phonons alone in PBEsol, at 300 K gives rhombohedral nickel mercury indium sulfide (Ni₃HgInS₂) (space group R3̄m) an electronic mean free path ℓ at room temperature of 9.4 nm.
r2SCAN predicts that hexagonal yttrium nickel silicide (YNiSi) (space group P6̄m2) has a mean atomic volume of 18.2 Å^3/atom.
r2SCAN gives NbN (space group I41md) a formation energy from the elements of -1.30 eV/atom. Experiment gives NbN (phase not stated) a formation enthalpy of -59 kcal/mol (298 K).
r2SCAN, from the Fermi surface predicts that trigonal manganese nickel arsenide (MnNiAs₂) (space group P3̄m1) has an average plasma frequency ωp of 4.60 eV.
r2SCAN gives YZnSb (space group P63/mmc) a flat-surface solar absorptance of 41 %, a plasmonic quality factor −ε1/ε2 at 555 nm of 0.41, an optical reflectivity at a wavelength of 555 nm of 63 %, a visible light transmittance of a film 10 nm thick of 30 % and a reflectance contrast between polarisations at 555 nm of 3 points.
r2SCAN+rVV10 gives hexagonal radium copper phosphide (RaCuP) (space group P6₃/mmc) a mass per unit volume of 7.26 g/cm^3, a cohesive energy of 3.87 eV/atom and a N(EF) of 0.12 per eV per atom.
r2SCAN+rVV10 predicts that orthorhombic sodium bismuth sulfide (space group Cccm) has a formation energy from the elements of -0.88 eV/atom.
r2SCAN gives tetragonal lithium rhodium hydride (LiRhH₂) (space group P4/mmm) a mass per unit volume of 5.62 g/cm^3, an energy above the convex hull of competing phases of 77 meV/atom, a cohesive energy of 3.24 eV/atom and a N(EF) of 0.22 per eV per atom.
r2SCAN gives rhombohedral lithium barium molybdenum oxide (Li₂Ba₂MoO₆) (space group R3̄m) a ν_NQR(⁷Li) of 0.287 MHz and a lithium-7 quadrupolar coupling of 0.573 MHz.
r2SCAN+rVV10 predicts that Li2BiI2 (space group P-3m1) has a formation energy from the elements of -1.04 eV/atom.
a fit to the RPA's screening (on r2SCAN's bands) gives trigonal lithium thorium arsenide (Li₂ThAs₂) (space group P3̄m1) a range-separation parameter μ of 1.22 Å⁻¹.
r2SCAN gives monoclinic lithium calcium aluminum nitride (LiCaAlN₂) (space group P2₁/c) a mean atomic volume of 11.4 Å^3/atom.
r2SCAN+rVV10 predicts that trigonal yttrium beryllium chloride (YBeCl) (space group P3̄m1) has a net magnetic moment μ of 0.00 Bohr magnetons per atom.
PBEsol predicts that hexagonal Sc-Pt-Cd compound Sc₃PtCd₅ (space group P6̄) has a mean atomic volume of 20.1 Å^3/atom.
r2SCAN+rVV10 predicts that orthorhombic TlIn₃I₂Br₂ (space group Pmm2) has a mean atomic volume of 34.1 Å^3/atom.
PBEsol against the same structure predicts that cubic platinum zinc silicide (PtZnSi) (space group F4̄3m) (compare: structure) has a PBEsol energy relative to the lower-energy structure in its trial report of 67 meV/atom.
HSE06 predicts that triclinic lead platinum fluoride (PbPtF₈) (space group P1̄) has a calculated direct gap Eg^dir of 3.58 eV.
G₀W₀@r2SCAN gives r-boron nitride (space group R3m) a lowest direct r2SCAN+G0W0 bandgap of 6.99 eV and a difference between the direct and fundamental band gaps (G0W0 from r2SCAN) of 0.57 eV. Experimentally, BN (hexagonal (layered), P63/mmc) has a smallest direct gap of 6.42 eV (film, 300 K, photocurrent excitation spectroscopy).
r2SCAN predicts that tetragonal niobium dioxide (space group I4₁/amd) has a mean atomic volume of 11.8 Å^3/atom. Experiment gives NbO2 (I41/a) a volume of 11.59 Å³/atom (diffraction).
r2SCAN predicts that orthorhombic Zr-Ga compound Zr₂Ga₃ (space group Fdd2) has an electron-phonon resistivity at 300 K of 39.5 uOhm cm.
r2SCAN predicts that RbNbO2Br2 (space group Amm2) has a formation energy from the elements of -2.16 eV/atom.
r2SCAN predicts that trigonal ZrGe₂O₆ (space group P3̄1m) (remark: without LO-TO splitting) has a highest phonon wavenumber at q = 0 (without LO–TO splitting) of 768 cm⁻¹.
r2SCAN gives δ-gallium oxide a calculated band-gap energy of 3.26 eV. As measured, Ga2O3 (monoclinic, C2/m) has a band gap of 4.9 eV.
HSE06 gives trigonal Mg₂MoTe₂Cl₄ (space group P3m1) a calculated band-gap energy of 1.38 eV.
r2SCAN+D4 predicts that orthorhombic germanium telluride (space group Pmc2₁) has a calculated band-gap energy of 0.62 eV. When GeTe (distorted rock salt, R3m) is measured, the band gap is 0.6 eV.
r2SCAN+rVV10 gives Cs2PtI4 (space group P42/mnm) a net magnetic moment μ of 0.00 Bohr magnetons per atom.
r2SCAN+rVV10 predicts that orthorhombic cesium telluride (Cs₂Te₃) (space group Cmc2₁) has a mass per unit volume of 4.83 g/cm^3, an energy above the convex hull of competing phases of -15 meV/atom and a cohesive energy of 2.74 eV/atom.
r2SCAN+D4 predicts that tetragonal GaAsCl₈ (space group P4̄) has a mean atomic volume of 27.7 Å^3/atom.
r2SCAN predicts that tetragonal Hf-Au compound HfAu₂ (space group I4/mmm) has a mean atomic volume of 18.3 Å^3/atom.
Boltzmann equation in r2SCAN+rVV10 predicts that LaCuSe2 (space group P21/c) (temperature: 300) has an average lattice thermal conductivity at room temperature from the Boltzmann transport equation with r2SCAN of 1.55 W/m-K.
HSE06 predicts that orthorhombic tritellurium dichloride (space group C222₁) has a calculated direct gap Eg^dir of 1.01 eV. Experimentally, Te3Cl2 (P21/c) has a band gap of 1.35 eV (single crystal, electrical conductivity vs temperature).
r2SCAN predicts that tetragonal lithium barium fluoride (Li₃Ba₂F₇) (space group P4̄2₁m) (remark: without LO-TO splitting) has a highest phonon wavenumber at q = 0 (without LO–TO splitting) of 603 cm⁻¹.